{"compound": "TaZrPb2O6", "space_group": "P4/mmm", "system": "12 GPa", "method": "r²SCAN", "volume per atom [Å^3/atom]": 13.1}
{"compound": "GaAgSSe", "space_group": "R3m", "method": "LDA", "volume per atom [Å^3/atom]": 21.1}
{"compound": "RhAuCd4", "space_group": "I422", "method": "GGA-PBEsol", "volume per atom [Å^3/atom]": 19.7}
{"compound": "Ga5In2As7", "space_group": "Cm", "system": "38% unlike-species pairs, Cm ordering", "method": "PET-MAD-S 1.6 (machine-learned potential)", "volume per atom [Å^3/atom]": 24.4}
{"compound": "TiSe", "space_group": "P6_3/mmc", "system": "biaxially strained by +2.4% in the (0001) plane", "method": "rev-vdW-DF2", "volume per atom [Å^3/atom]": 17.5, "experiment": "unstrained TiSe (P63/mmc): volume 17.06 Å³/atom (diffraction)"}
{"compound": "SnMnIn2Te4", "space_group": "I-42m", "method": "MACE-MPA-0 (machine-learned potential)", "volume per atom [Å^3/atom]": 32.8}
{"compound": "Bi3SbTe6", "space_group": "R3m", "system": "-3% biaxial strain in the (0001) plane", "method": "PBE+D3(BJ)", "volume per atom [Å^3/atom]": 32.1}
{"compound": "β-Ti", "method": "EAM (force field)", "volume per atom [Å^3/atom]": 17.8, "experiment": "volume 17.68 Å³/atom (298 K, diffraction)"}
{"compound": "YLiCs2Cl6", "space_group": "I4/mmm", "method": "r²SCAN", "volume per atom [Å^3/atom]": 28.9, "experiment": "YLiCs2Cl6 (Fm-3m): volume 28.82 Å³/atom (diffraction)"}
{"compound": "Sn5Si7", "space_group": "Cm", "method": "PET-OMat-S (machine-learned potential)", "volume per atom [Å^3/atom]": 26.3}
{"compound": "T′-CuNd2O4", "space_group": "I4/mmm", "system": "biaxially strained by -3% in the (001) plane", "method": "MACE-MPA-0 (machine-learned potential)", "volume per atom [Å^3/atom]": 13.4, "experiment": "unstrained CuNd2O4 (I4/mmm): volume 13.45 Å³/atom (20 K, diffraction)"}
{"compound": "Lu2Pb2O7", "space_group": "C2/m", "method": "SevenNet-l3i5 (machine-learned potential)", "volume per atom [Å^3/atom]": 17.0}
{"compound": "chalcopyrite GaCuSe2", "space_group": "I-42d", "system": "6 GPa", "method": "WC", "volume per atom [Å^3/atom]": 20.3, "experiment": "GaCuSe2 (I-42d) at ambient pressure: volume 21.76 Å³/atom (293 K, diffraction)"}
{"compound": "NiPdPtFe", "space_group": "Pmmm", "method": "EAM (force field)", "volume per atom [Å^3/atom]": 12.9}
{"compound": "FeBi2ScO6", "space_group": "R3", "system": "biaxially strained by +0.5% in the (0001) plane", "method": "GGA-PBEsol", "volume per atom [Å^3/atom]": 13.0}
{"compound": "GeTi3O8", "space_group": "P312", "method": "PET-OMAD-S+D3(BJ) (machine-learned potential)", "volume per atom [Å^3/atom]": 21.4}
{"compound": "ZrPCl", "space_group": "P-4m2", "system": "0.5 GPa", "method": "vdW-DF-cx", "volume per atom [Å^3/atom]": 21.1}
{"compound": "TiN", "system": "-1.5% [001] uniaxial strain", "method": "GGA-PBEsol", "volume per atom [Å^3/atom]": 9.2, "experiment": "unstrained TiN (Fm-3m): volume 9.49 Å³/atom (diffraction)"}
{"compound": "GaCoBaF7", "space_group": "C2", "method": "PBE+U", "volume per atom [Å^3/atom]": 13.7}
{"compound": "cubic TiBaO3", "system": "biaxially strained by -1.6% in the (001) plane", "method": "GGA-PBEsol", "volume per atom [Å^3/atom]": 12.3, "experiment": "unstrained TiBaO3 (Pm-3m): volume 12.86 Å³/atom (diffraction)"}
{"compound": "GeSiCSn", "space_group": "P3m1", "system": "at 8 GPa", "method": "SevenNet-0 (machine-learned potential)", "remark": "doubtful: it relaxed to a cell whose proportions differ from the given one's by over 8%", "volume per atom [Å^3/atom]": 16.9}
{"compound": "SrCaMn2O5", "space_group": "Pmmm", "method": "GGA-PBEsol", "volume per atom [Å^3/atom]": 11.8}
{"compound": "Ta2CN", "space_group": "Imm2", "system": "62% unlike-species pairs, Imm2 ordering", "method": "GGA-PBEsol", "volume per atom [Å^3/atom]": 10.9}
{"compound": "Mg2TiGeO6", "space_group": "R3", "system": "+1% biaxial strain in the (0001) plane", "method": "rigid-ion Morse (force field)", "volume per atom [Å^3/atom]": 10.4}
{"compound": "MoV3O8", "space_group": "Cm", "system": "at 12 GPa", "method": "vdW-DF-C09", "volume per atom [Å^3/atom]": 10.7}
{"compound": "Pt2Si", "space_group": "P6_3/mmc", "system": "12 GPa", "method": "GGA-PBEsol", "volume per atom [Å^3/atom]": 13.8, "experiment": "Pt2Si (I4/mmm) at ambient pressure: volume 15.49 Å³/atom (diffraction)"}
{"compound": "ZnSe", "system": "biaxially strained by -0.75% in the (110) plane", "method": "rSCAN", "volume per atom [Å^3/atom]": 22.5, "experiment": "unstrained ZnSe (F-43m): volume 22.55 Å³/atom (diffraction)"}
{"compound": "TiGe", "space_group": "F-43m", "method": "LDA", "volume per atom [Å^3/atom]": 23.0}
{"compound": "ordered GaP0.5As0.5", "space_group": "Pmn2_1", "method": "GGA-PBEsol", "volume per atom [Å^3/atom]": 21.3}
{"compound": "MnNb4C2S4", "space_group": "P2/m", "system": "+2% [100] uniaxial strain", "method": "GGA-PBEsol", "volume per atom [Å^3/atom]": 14.0}
{"compound": "CoAuSi2", "space_group": "Pmn21", "system": "-3.6% uniaxial strain along [100]", "method": "GGA-PBE", "volume per atom [Å^3/atom]": 14.2}
{"compound": "NiPdSi", "space_group": "P3m1", "method": "GGA-PBEsol", "volume per atom [Å^3/atom]": 12.6}